- β-YF3: PBE0 lattice constant a 6.257 Å, b 6.872 Å, c 4.558 Å; vs experimental value: a = 6.367, b = 6.858, c = 4.393 Å (orthorhombic beta-YF3 type, 293 K, Pnma setting, X-ray diffraction, on the paper's own axes)
- orthorhombic Cu3YBa2O7: RPBE aggregate shear modulus 47.0 GPa, polycrystalline Young's modulus E 120 GPa, isotropic Poisson's ratio 0.275, single-crystal elastic constant C11 191 GPa, single-crystal elastic constant C12 102 GPa, single-crystal elastic constant C13 45.5 GPa; vs experimental value: shear modulus = 63.1 GPa (corrected for porosity, extrapolated to 0 K, by ultrasonic pulse-echo measurement, on a polycrystal), Young's modulus = 182 GPa (orthorhombic, 300 K, self-flux grown, AFM force spectroscopy), Poisson's ratio = 0.163 (4.2% porosity)
- mullite-type Ga4Bi2O9: r²SCAN+D4 single-crystal elastic constant C33 226 GPa, single-crystal elastic constant C44 69.5 GPa, single-crystal elastic constant C66 78.8 GPa
- antifluorite Be2B: BEEF-vdW formation enthalpy 0.0 eV per atom; vs experimental value: formation enthalpy = -16.7 kcal/mol, or -0.241 eV/atom (298 K)
- L12 Ni3Si: r²SCAN+rVV10 atomic volume 10 Å3/atom
- Ba2V2Te2O11 (P21/m), on the r2SCAN structure: HSE06 with spin-orbit coupling theoretical direct band gap 4.60 eV
- Bi4Si3O12 (I-43d): PBEsol single-crystal elastic constant C33 141 GPa, single-crystal elastic constant C44 50.4 GPa, single-crystal elastic constant C66 50.4 GPa
- chalcopyrite InAgSe2 (I-42d), structure relaxed with r2SCAN+rVV10: HISS theoretical direct band gap 1.31 eV; vs experimental value: band gap = 1.24 eV (chalcopyrite, direct)
- geikielite (TiMgO3), with r2SCAN cell and atomic positions: PBE0 theoretical E_gap 6.1 eV; vs experimental value: band gap = 3.7 eV (298 K)
- Ni2P (P-62m): MACE-MPA-0 (a learned potential that was trained on PBE), at its own relaxed structure and not DFT's atomic volume 11 Å3/atom; vs experimental value: volume = 11.17 Å³/atom (diffraction)
- C15 Ru2La: optB88-vdW atomic volume 19 Å3/atom; vs experimental value: volume = 19.10 Å³/atom (diffraction)
- L21 MnRu2Ge: PBE0 formation enthalpy -0.5 eV per atom
- Mg10Si3O18H4 (Pnn2): optB88-vdW theoretical E_gap 5.2 eV
- rock-salt VO, structure optimized with r2SCAN+U: G0W0@r²SCAN+U theoretical direct band gap 3.19 eV
- Nb2AlC MAX phase (P63/mmc): MS2 speed of sound for longitudinal waves 7.35 km/s, speed of sound (shear) 4.36 km/s, Debye temperature T_D 588 K; vs experimental value: longitudinal speed of sound = 7.125 km/s (polycrystal, ultrasonic speeds of sound), transverse speed of sound = 4306 m/s (211 MAX phase), Debye temperature = 540 K (polycrystal, calorimetric, low-temperature heat capacity)
- Sb2O3 (Fd-3m): rev-vdW-DF2 atomic volume 17 Å3/atom; vs experimental value: volume = 17.17 Å³/atom (diffraction)